Computed values

[HSE06+D3(BJ)] VMoNbS6 in #8, +2% biaxial strain in (001), no Poisson relaxation (remark: doubtful): calculated lowest direct band-gap energy E_dir = 0.321 eV
[PET-OMAD-S (machine-learned potential)] BaWAs3 in #12: volume = 28 Å³ per atom
[HSE06] Cs3AgBr2 in #139: calculated VBM–CBM gap = 2.0 eV
[HISS] HfSc2Ru3 in #123: calculated VBM–CBM gap = 0.0 eV
[r2SCAN] ordered SrRu2GeAs0.5P0.5 in #38: density of states within about 0.4 eV of the Fermi energy = 0.442 states/eV per atom, maximum zone-centre vibrational frequency of the computational cell = 381.9 cm^-1, SrRu2GeP–SrRu2GeAs mixing energy (I4mm endmembers as reference) = -1.430 meV/atom
[r2SCAN] PbRuTeO6 in #149, at a pressure of 10 GPa: calculated VBM–CBM gap = 0.3 eV
[PET-OMat-S (machine-learned potential)] MgHg2SSe2 in #36: VRH shear modulus G = 14.93 GPa, isotropic Young's modulus in the Voigt–Reuss–Hill (VRH) scheme = 40.39 GPa, Hill-averaged Poisson ratio = 0.353, polycrystalline P-wave velocity = 3.288 km/s, polycrystalline transverse sound velocity = 1.568 km/s, θD from the mean sound velocity = 172.8 K
[r2SCAN+rVV10] PoSe2 in #12 (remark: doubtful): orientationally averaged effective hole mass (harmonic average) = 0.249 mₑ
[PBEsol] NiZnSn2O6 in R3: single-crystal elastic constant C44 = 53.84 GPa, maximum site-projected spin moment = 1.570 Bohr magnetons, Hill-averaged Poisson ratio = 0.335, polycrystalline P-wave velocity = 6.158 km/s, polycrystalline transverse sound velocity = 3.069 km/s, θD from the mean sound velocity = 458.3 K
[rVV10] α-HfNBr: volume = 21 Å³ per atom; vs experimental value: volume 21.12 Å³/atom (diffraction)
[PBEsol] Mg3Zn3S2Te3Se in #8: calculated lowest direct band-gap energy E_dir = 1.427 eV
[HSE12] La3AuZn2 in #123: volume = 27 Å³ per atom